DFT results

With LDA, we obtain for GaBNP in P-6m2 (at 1 GPa) an average volume per atom of 15 Å3/atom. With CHGNet 0.3.0 (machine-learned potential), we obtain for SnGa₂Co₆Mn₃ in No. 164 (ε_[0001] = -2.4%, uniaxial) an average volume per atom of 12 Å3/atom. With PET-OMat-S (machine-learned potential), we obtain for CuIr in No. 187 (+1.5% biaxial strain parallel to (0001)) an average volume per atom of 14 Å3/atom. With PBEsol, we obtain for Cd₃Mg₃SeTe₅ in No. 156 (+3.6% biaxial strain parallel to (101̄0)) an average volume per atom of 34 Å3/atom. When unstrained BN (F-43m) is measured, the volume is 5.91 Å³/atom (diffraction). With r2SCAN+rVV10, we obtain for BN in Fmm2 (+1.2% biaxial strain in the (010) plane) an average volume per atom of 9 Å3/atom. Measurements on ZnS (4-layer polytype, P63mc) find a volume of 19.81 Å³/atom (diffraction). Calculations on 18R-zinc monosulfide (relaxed from R3m polymorph 1) with MACE-MPA-0 (machine-learned potential) yield an average volume per atom of 20 Å3/atom. With TPSS, we obtain for Ge3Sn in P-4m2 (+2.4% uniaxial strain along [110]) an average volume per atom of 27 Å3/atom. Calculations on AuPd in No. 166 (+2.4% biaxial strain parallel to (0001)) with r2SCAN yield an average volume per atom of 17 Å3/atom. With WC, we obtain for AgNaAs in No. 194 an average volume per atom of 19 Å3/atom. With PBEsol, we obtain for GaAlNSb in P3m1 an average volume per atom of 18 Å3/atom. With PBEsol, we obtain for Pt₃Zn₃Si₂ in No. 47 (under 12 GPa pressure) an average volume per atom of 13 Å3/atom. Calculations on MoReO₆ in No. 25 (ε_[010] = -3%, uniaxial) with MACE-MPA-0 (machine-learned potential) yield an average volume per atom of 14 Å3/atom.